According to r2SCAN, a substitutional aluminum impurity at the germanium site (AlGe) in cubic CaYAuGe (space group F-43m) (1 in every 8 substituted) has a unit-cell parameter a of 7.193 angstrom, a mean dopant-site bond length (CN = 8) of 3.180 angstrom and an atomic volume change ΔΩ/Ω0 of 0.389 %.
Measurements on CaCu2O3 (Pmmn) find a = 9.949 Å (orthorhombic buckled two-leg ladder, 10 K, Pmmn setting, neutron powder diffraction, on the paper's own axes). According to r2SCAN, CaCu2O3 (space group Pmmn) has a unit-cell parameter a of 4.052 angstrom, a b lattice parameter of 10.24 angstrom and a length of lattice vector c of 3.517 angstrom.
According to PBEsol, a substitutional carbon impurity at the boron site (CB) in AlB2-type plutonium diboride (1 in every 24 substituted) (remark: not the ground state) has a unit-cell parameter a of 3.092 angstrom, a length of lattice vector c of 3.962 angstrom, a mean dopant-site bond length (CN = 3) of 1.699 angstrom and an atomic volume change ΔΩ/Ω0 of -0.910 %.
Experiment gives Ca3ZnMnO6 (R-3c) a = 9.133, c = 10.623 Å (25 K, neutron powder diffraction). At the r2SCAN level, rhombohedral Ca3ZnMnO6 (space group R-3c) (remark: not the ground state) shows a unit-cell parameter a of 9.108 angstrom and a length of lattice vector c of 10.58 angstrom.
According to PBEsol, Tl2SeCl2Br4 (space group I4/m) has a unit-cell parameter a of 7.214 angstrom, a length of lattice vector c of 9.827 angstrom, a mass density of 5.703 g/cc, an average nearest-neighbor distance of 2.709 angstrom and a minimum atomic pair distance r_min of 2.393 angstrom.
According to r2SCAN+rVV10, triclinic Ge2ZnO2Br2 (space group P-1) has a unit-cell parameter a of 3.534 angstrom, a b lattice parameter of 6.087 angstrom, a length of lattice vector c of 6.798 angstrom, a mass density of 5.097 g/cc, an average nearest-neighbor distance of 2.154 angstrom and an avg. distance from Br to its 2 NNs of 2.598 angstrom.
At the PBEsol level, a (110) film of PtCuAl (about 8 Å thick) shows a unit-cell parameter a of 4.098 angstrom, a b lattice parameter of 5.796 angstrom, an average nearest-neighbor distance of 2.457 angstrom and an out-of-plane distance between the outermost atoms of 6.202 angstrom.
At the PBEsol level, tetragonal Hf2Ga5 (space group P4/mbm) shows a unit-cell parameter a of 9.302 angstrom, a length of lattice vector c of 2.910 angstrom, a mass density of 9.308 g/cc, an average nearest-neighbor distance of 2.787 angstrom and a minimum atomic pair distance r_min of 2.783 angstrom.
At the PBEsol level, a substitutional gadolinium impurity at the yttrium site (GdY) in trigonal Y3Pt2Au3 (space group P31m) (1 in every 9 substituted) shows a unit-cell parameter a of 7.243 angstrom, a length of lattice vector c of 3.659 angstrom, a mean dopant-site bond length (CN = 10) of 3.055 angstrom and an atomic volume change ΔΩ/Ω0 of 0.244 %.
According to r2SCAN, a substitutional hafnium impurity at the lutetium site (HfLu) in trigonal LuPdSn (space group P31m) (1 in every 9 substituted) has a unit-cell parameter a of 7.471 angstrom, a length of lattice vector c of 3.844 angstrom, a mean dopant-site bond length (CN = 11) of 3.049 angstrom and an atomic volume change ΔΩ/Ω0 of -0.874 %.
At the r2SCAN level, a substitutional iron impurity at the cobalt site (FeCo) in tetragonal HfRhCoIn (space group I-4m2) (1 in every 8 substituted) shows a unit-cell parameter a of 4.503 angstrom, a length of lattice vector c of 6.357 angstrom, a mean dopant-site bond length (CN = 8) of 2.752 angstrom and an atomic volume change ΔΩ/Ω0 of 0.062 %.
According to PBEsol, tetragonal MnFeCoPt (space group P4mm) has a unit-cell parameter a of 2.727 angstrom and a length of lattice vector c of 19.55 angstrom.
Experiment gives Pd2CuSn (Pmmm) a = 3.94 Å (X-ray powder diffraction, on the paper's own axes) and a density of 11.1 g/cm³ (cabriite). At the r2SCAN level, cabriite (Pd2CuSn) shows a unit-cell parameter a of 3.959 angstrom, a b lattice parameter of 7.860 angstrom, a length of lattice vector c of 7.918 angstrom, a mass density of 10.65 g/cc, an average nearest-neighbor distance of 2.742 angstrom and an avg. distance from Pd to its 12 NNs of 2.804 angstrom.
According to r2SCAN, a substitutional arsenic impurity at the tin site (AsSn) in monoclinic CaLa2SnN (space group P2/m) (1 in every 6 substituted) has a unit-cell parameter a of 4.920 angstrom, a b lattice parameter of 5.057 angstrom, a length of lattice vector c of 5.100 angstrom, a mean dopant-site bond length (CN = 12) of 3.534 angstrom and an atomic volume change ΔΩ/Ω0 of -1.192 %.
At the r2SCAN level, a substitutional barium impurity at the radium site (BaRa) in cubic Ra2LuSbO6 (space group Fm-3m) (1 in every 8 substituted) shows a unit-cell parameter a of 8.444 angstrom, a mean dopant-site bond length (CN = 12) of 2.969 angstrom and an atomic volume change ΔΩ/Ω0 of -0.412 %.
According to r2SCAN, tetragonal TiNb4C4 (space group I4/m) has a unit-cell parameter a of 7.018 angstrom and a length of lattice vector c of 4.483 angstrom.
Measurements on Ho2SbO2 (I4/mmm) find a = 3.828 Å (single crystal, 293 K, single-crystal X-ray diffraction). At the PBEsol level, tetragonal Ho2SbO2 (space group I4/mmm) shows a unit-cell parameter a of 3.790 angstrom, a length of lattice vector c of 13.25 angstrom, a mass density of 8.439 g/cc, an average nearest-neighbor distance of 2.449 angstrom and a minimum atomic pair distance r_min of 2.194 angstrom.
According to PBEsol, InGa5P3As3 (space group P3m1) has a unit-cell parameter a of 3.956 angstrom and a length of lattice vector c of 19.65 angstrom.
According to r2SCAN, a substitutional vanadium impurity at the titanium site in trigonal zinc hexafluorotitanate (space group P-31c) (1 in every 6 substituted) has a unit-cell parameter a of 4.953 angstrom, a length of lattice vector c of 9.201 angstrom, a mean dopant-site bond length (CN = 6) of 1.849 angstrom and an atomic volume change ΔΩ/Ω0 of -0.550 %.
According to r2SCAN+rVV10, substitutional chlorine (ClC) (site 2 of 2) in graphite (carbon) (space group P63/mmc) (with 2.78% chlorine) (remark: doubtful: the cells may differ in a second way, such as a distortion that only some of them made, so their differences needn't come from the stated change) has a unit-cell parameter a of 2.470 angstrom, a length of lattice vector c of 6.940 angstrom, a mean dopant-site bond length (CN = 3) of 1.791 angstrom and an atomic volume change ΔΩ/Ω0 of 5.198 %.
At the r2SCAN+D3(BJ) level, a substitutional phosphorus impurity at the sulfur site (P_S) (site 6 of 8) in trigonal Ta2WVS8 (space group P3m1) (1 in every 24 substituted) shows a unit-cell parameter a of 3.260 angstrom, a length of lattice vector c of 24.32 angstrom, a mean dopant-site bond length (CN = 3) of 2.421 angstrom and an atomic volume change ΔΩ/Ω0 of 0.026 %.
At the r2SCAN level, rhombohedral ordered Cs0.5Na0.5PbBr3 (space group R3) shows a unit-cell parameter a of 7.957 angstrom and a length of lattice vector c of 20.85 angstrom.
At the r2SCAN level, Cl substituting for S (next to 2 Cd and 2 Mg) in MgCd3S4 (space group P-4m2) (1 in 16) shows a unit-cell parameter a of 4.153 angstrom, a length of lattice vector c of 11.68 angstrom, a mean dopant-site bond length (CN = 4) of 2.719 angstrom and an atomic volume change ΔΩ/Ω0 of 1.903 %.
According to r2SCAN, a 2D sheet of CuC3NH4I has a unit-cell parameter a of 4.253 angstrom, a b lattice parameter of 8.990 angstrom and an out-of-plane distance between the outermost atoms of 5.438 angstrom.